GGA-PBEsol gives V_Ti^0 (site 3 of 3) in Ti5TaO12 [C2/m] (36-atom simulation cell) a density of states within about 0.4 eV of the Fermi level of 0.347 states/eV per atom. r²SCAN gives a neutral Sb vacancy (site 4 of 4) in In7AlSb8 [Amm2] (32-atom cell) a mean outward shift of the defect site's first shell of neighbours of -0.238 Å and a largest shift of a host atom of 0.797 Å. GGA-PBEsol gives the (100) face of MoP2 [Cmc21] (9.4 Å thick layer) a computed band gap of 0.00 eV. As measured, bulk MoP2 (orthorhombic Cmc21) has a band gap of 0 eV (metallic, no gap). HISS predicts that Li_Ge^0 in CoLi2GeS4 [Pc] (32-atom simulation cell) has a computed widest gap near the Fermi level of 0.978 eV, a computed gap between filled and empty levels of 0.970 eV, a net spin moment of the cell of 15 μB and a largest spin moment on one atom of 2.784 μB. r2SCAN+D3(BJ) gives the (001) face of MoV2Nb8 [C2/m] (10.6 Å thick layer) a work function of 3.84 eV. GGA-PBEsol predicts that V_Pd^0 in PdIrMg4Ge2 [P-6m2] (32-atom simulation cell) has a density of states within about 0.4 eV of the Fermi level of 0.234 states/eV per atom. r²SCAN gives Ni_Li (site 2 of 2) in hexagonal LiO [P63/mmc] (on 1 of 16 sublattice sites) (remark: doubtful) a net spin moment of the cell of 3 μB and a largest spin moment on one atom of 1.864 μB. SOGGA predicts that a sheet of AuF2 [Cmce] (2 layers) (remark: doubtful: the k-mesh, or the interpolation on it, may be too coarse) has a density of states within about 0.2 eV of the Fermi level of 0.393 states/eV per atom. LDA gives Vac_Ru^0 in RuV3 [Fm-3m] (32-site supercell, μ_Ru at the Ru-rich limit) (remark: doubtful: it includes the strain energy of another functional's geometry) a defect formation energy of 4.81 eV. HSE gives the (100) surface of Pt4Cu5 [I4/mmm] (15.8 Å film) (remark: doubtful: it includes the strain energy of another functional's geometry) a surface energy of 1.80 J/m2. GGA-PBEsol gives Sc4Li2AlGa3 [Amm2] a bulk modulus of 65 GPa. N12 predicts that Ir_Co (site 2 of 3) in Ni5Co3Ru2 [P3m1] (16.7% Ir doping) has a density of states within about 0.4 eV of the Fermi level of 1.376 states/eV per atom, a spin polarisation near the Fermi level of -35.91 %, a net spin moment of the cell of 11.94 μB and a largest spin moment on one atom of 1.664 μB. HSE predicts that the (100) face of CaGeO3 perovskite [Pnma] (8.0 Å thick layer) has an electron affinity of 3.72 eV. BEEF-vdW gives V_N^0 in InTi3N [Cmmm] (30-atom simulation cell) a density of states within about 0.4 eV of the Fermi level of 0.799 states/eV per atom. OFR2 gives V_Nb^0 in CuCo3Nb2 [R-3m] (24-atom simulation cell) a density of states within about 0.4 eV of the Fermi level of 1.237 states/eV per atom, a spin polarisation near the Fermi level of -12.84 %, a net spin moment of the cell of 11.39 μB and a largest spin moment on one atom of 0.958 μB. PET-MAD-S 1.6 (machine-learned potential) gives TaRb2SBr5 [I4mm] a volume of 32.3 Å³/atom. r2SCAN+D4 predicts that the (100) surface of Hg3STe2 [Imm2] (4.5 Å film) has a computed band gap of 1.58 eV. r2SCAN+D3(BJ)-ATM predicts that Zn substituting for Bi (site 2 of 2) in Sr2Bi2O5 [P21/m] (1 in 8) has a net spin moment of the cell of 1 μB and a largest spin moment on one atom of 0.409 μB. MS0 gives V_C^0 (next to 3 Si and 1 Sn) in Sn2Si4C3Ge3 [P1] (24-atom simulation cell) a density of states within about 0.4 eV of the Fermi level of 0.133 states/eV per atom. HSE gives the (110) face of NbLaO4 [Cmc21] (7.6 Å thick layer) an electron affinity of 1.66 eV. HISS predicts that the (10-10) face of Ni3CoNb2 [P63/mmc] (12.3 Å thick layer) (remark: doubtful: it includes the strain energy of another functional's geometry) has a surface energy of 2.34 J/m2. BEEF-vdW predicts that Ru2Mn4Nb5Hf [I4mm] (far configuration) (remark: doubtful: it includes the strain energy of another functional's geometry) has an interaction energy of the pair (negative for attraction) of -0.170 eV. GGA-PBEsol gives a (010) surface slab of Ga4PdPtSc2 (~8 Å thick, indexed on the ordered crystal's axes, outermost Ga replaced by In) a work function of 4.35 eV. LDA predicts that Al5Ni4Ti [P4/mmm] has a density of states within about 0.2 eV of the Fermi level of 0.493 states/eV per atom.